O2RbTl [R-3m] was studied in DFT-PBE, where its volume per atom equals 17.6 Å³ per atom.
Within DFT-r2SCAN, H3LiNi2 [C2/m] is found to have a volume per atom of 6.5 Å³ per atom.
Within DFT-r2SCAN, titanium monohydride (TiH) [Fm-3m] is found to have a volume per atom of 10.0 Å³ per atom.
Within DFT-r2SCAN, ScSi2Y2 [P4/mbm] is found to have a volume per atom of 22.3 Å³ per atom.
Within PBE+U, Nb2V2O7F5 [P1] is found to have a volume per atom of 14.8 Å³ per atom.
Within DFT-r2SCAN, Au2O8Sr5 [I4/mmm] is found to have a volume per atom of 16.1 Å³ per atom. As measured, Au2O8Sr5 (F222) has a volume of 14.97 Å³/atom (diffraction).
RbAlF4 [P4/mmm] was studied in r²SCAN+rVV10, where its volume per atom equals 13.8 Å³ per atom. Experiment gives RbAlF4 (P4/mmm) a volume of 14.07 Å³/atom (diffraction).
Within r²SCAN+U, NiO3V [C2] is found to have a volume per atom of 9.8 Å³ per atom.
Within r²SCAN+U, O6Sr2TiV [P4/mmm] is found to have a volume per atom of 11.7 Å³ per atom.
Li2CuCr2O8 [P-1] was studied in DFT-r2SCAN, where its volume per atom equals 11.8 Å³ per atom.
Within DFT-PBE, Li4SiB [R-3m] is found to have a volume per atom of 12.9 Å³ per atom.
Within DFT-PBE, B4RuTa5 [Pmm2] is found to have a volume per atom of 12.3 Å³ per atom.
CsMn2N2 [I4/mmm] was studied in DFT-r2SCAN, where its volume per atom equals 17.1 Å³ per atom.
BClCs2F4 [I4/mcm] was studied in DFT-PBEsol, where its volume per atom equals 22.7 Å³ per atom.
Within DFT-r2SCAN, Mn5AsTe4 [R-3m] is found to have a volume per atom of 22.9 Å³ per atom.
AuBa2Bi [Fm-3m] was studied in r²SCAN+rVV10, where its volume per atom equals 35.5 Å³ per atom.
Na5NiO4 [Pmmn] was studied in DFT-r2SCAN, where its volume per atom equals 13.9 Å³ per atom. As measured, Na5NiO4 (Pbca) has a volume of 13.64 Å³/atom (diffraction).
Within DFT-r2SCAN, TiVF6 [Fm-3m] is found to have a volume per atom of 14.7 Å³ per atom.
Within DFT-r2SCAN, AlNO2Zr [R3m] is found to have a volume per atom of 11.2 Å³ per atom.
BaS6V3 [P-31m] was studied in DFT-r2SCAN, where its volume per atom equals 23.3 Å³ per atom.
Cs2MgSTe [Ima2] was studied in HSEsol, where its volume per atom equals 38.2 Å³ per atom.
Within r²SCAN+U, LiO6SV [Pna2_1] is found to have a volume per atom of 12.3 Å³ per atom.
Bi2F2O4Th [C2/m] was studied in DFT-r2SCAN, where its volume per atom equals 15.2 Å³ per atom.
Within DFT-PBE, DyMg3 [P63/mmc] is found to have a volume per atom of 25.0 Å³ per atom. Measurements on DyMg3 (Fm-3m) find a volume of 24.27 Å³/atom (diffraction).